Crystal & Symmetry & System & Method & Remark & Result & expt. \\
\hline
CsCl-type HfRu & - & - & MS-PBEl & doubtful: it includes the strain energy of another functional's geometry & ΔEf -0.85 eV atom⁻¹ & formation enthalpy -183.6 kJ/mol (calorimetry) \\
At2Mg & I-42d, no. 122 & - & hybrid DFT (HSE06) & - & lattice constant a 6.907 Å; unit-cell parameter c 12.13 Å; ρ_calc 5.100 g cm⁻³; mean nearest-neighbour (NN) spacing 2.843 Å; average bond length from Mg to its 4 closest atoms 2.843 Å & - \\
CoPdMnNi & P3m1 & 3 + 3 superlattice & DFT (PBEsol) & doubtful & average DOS within approximately ±0.4 eV of the Fermi level 1.435 states/eV per atom; DOS spin polarization near EF -20.64 %; max. atomic spin moment ms 1.790 μ_B & - \\
NbNiPt & Pmmm, no. 47 & 1/1 superlattice & BLYP & - & average DOS within approximately ±0.4 eV of the Fermi level 0.769 states/eV per atom & - \\
HfNTi & P2/m, no. 10 & - & SevenNet-l3i5 (machine-learned potential) & - & V/N 14.2 Å³ per atom & - \\
BaCoP2Rh & I-4m2, no. 119 & - & DFT (r2SCAN) & - & ΔEf -0.95 eV atom⁻¹ & - \\
Sr2Ag2PBi & P3m1 & - & DFT (LDA) & - & average DOS within approximately ±0.4 eV of the Fermi level 0.170 states/eV per atom & - \\
InNb4Ti & Amm2, no. 38 & - & DFT (r2SCAN) & - & average DOS within approximately ±0.4 eV of the Fermi level 1.063 states/eV per atom & - \\
AuIn3La & I4mm, no. 107 & - & DFT (r2SCAN) & - & lattice constant a 4.585 Å; unit-cell parameter c 12.12 Å; ρ_calc 8.869 g cm⁻³; mean nearest-neighbour (NN) spacing 2.861 Å; average bond length from Au to its 5 closest atoms 2.748 Å & - \\
Ni3RuTaTi & R3m, no. 160 & - & DFT (PBEsol) & - & ΔEf -0.29 eV atom⁻¹ & - \\
BCW & P2/c, no. 13 & 2/2 superlattice & DFT (PBEsol) & - & ΔEf 0.12 eV atom⁻¹ & - \\
Ga2Te3 & I41md & - & DFT (PBEsol) & - & E_onset (α = 10 μm⁻¹) 2.085 eV; reflectance R at λ = 589 nm 34.94 %; RI at 589 nm 3.823; imaginary part of the refractive index at 589 nm 0.494; RI at 193 nm 1.300; imaginary part of the refractive index at 193 nm 2.141 & - \\
SiGeS4 & P-3m1 & 2 + 2 superlattice & DD-RSH-CAM & - & theoretical band gap 1.81 eV & - \\
Ag2AsBiSr2 & P3m1, no. 156 & - & OFR2 & - & V/N 26.8 Å³ per atom & - \\
PRbZn & P6_3/mmc, no. 194 & - & DFT (LDA) & - & V/N 24.4 Å³ per atom & - \\
CNbTi & P-3m1, no. 164 & 2/2 superlattice & MS-B86bl & - & average DOS within approximately ±0.4 eV of the Fermi level 0.761 states/eV per atom & - \\
HNbS2 & - & two-dimensional crystal, 2L, parallel, top-layer S over bottom-layer H & r2SCAN+D3(BJ) & - & theoretical band gap 2.13 eV & - \\
Ba3Ca3S5 & Cm, no. 8 & 1/1 superlattice & PET-OMAD-S (machine-learned potential) & - & GH 26.57 GPa; polycrystalline Young's modulus (Hill) 66.20 GPa; highest Γ-point phonon frequency of the simulation cell 243.6 cm⁻¹; Poisson's ratio (Hill) 0.246; vL (polycrystal) 4.667 km s⁻¹; shear sound speed (polycrystalline) 2.709 km s⁻¹ & - \\
CoNiSi2 & Pmn2_1, no. 31 & 2/2 superlattice & DFT (r2SCAN) & - & V/N 11.7 Å³ per atom & - \\
MoRhRuW & P4mm, no. 99 & 1/1 superlattice & rSCAN & - & average DOS within approximately ±0.4 eV of the Fermi level 0.734 states/eV per atom & - \\
Mo6MgCd & Pm-3 & 1 + 1 superlattice & DFT (LDA) & doubtful: the average over energy may be far from the value at the Fermi level itself, and can even change the other way & average DOS within approximately ±0.4 eV of the Fermi level 0.622 states/eV per atom & - \\
Al3CuScTi & P3m1, no. 156 & 1/1 superlattice & DFT (r2SCAN) & - & V/N 16.5 Å³ per atom & - \\
Hf4Os2Al3In3 & P-6m2 & 1 + 1 superlattice & PET-OMAD-S (machine-learned potential) & - & θD from the mean sound velocity 301.3 K & - \\
ordered NiZn0.5Hg0.5Ga & Pmmm, no. 47 & 1/1 superlattice & r2SCAN+rVV10 & doubtful: the average over energy may be far from the value at the Fermi level itself, and can even change the other way & average DOS within approximately ±0.4 eV of the Fermi level 0.388 states/eV per atom & - \\
InSc3Se6 & R3, no. 146 & - & DFT (r2SCAN) & - & effective mass of electrons 0.79 m₀ & - \\
ordered IrSnSe0.5S0.5 & P-1, no. 2 & 4/4 superlattice & r2SCAN+SOC & - & theoretical band gap 0.56 eV & - \\
NaLaNiCuAs2 & P3m1 & 1 + 1 superlattice & SevenNet-l3i5 (machine-learned potential) & - & θD from the mean sound velocity 244.1 K & - \\
BiCs2S4Sb & R3m, no. 160 & 1/1 superlattice & hybrid DFT (HSE06) & - & ρ_calc 5.035 g cm⁻³; mean nearest-neighbour (NN) spacing 2.981 Å; lattice constant a 4.127 Å; unit-cell parameter c 48.63 Å; average bond length from Bi to its 6 closest atoms 2.845 Å; average bond length from Sb to its 6 closest atoms 2.802 Å & - \\
RuPtCuAl3 & Cmmm & 2 + 2 superlattice & DFT (r2SCAN) & - & average DOS within approximately ±0.4 eV of the Fermi level 0.291 states/eV per atom & - \\
ordered BaAg2ZnSi0.5Ge0.5 & Pmn2_1, no. 31 & 2/2 superlattice & r2SCAN+SOC & - & V/N 22.9 Å³ per atom & - \\
S2Sc3Si & Immm, no. 71 & - & DFT (r2SCAN) & - & ΔEf -1.73 eV atom⁻¹ & - \\
half-Heusler PdSbTm & - & - & HSE12 & doubtful: the cells may be in different spin or electronic states, so their differences needn't come from the stated change & V/N 23.3 Å³ per atom & - \\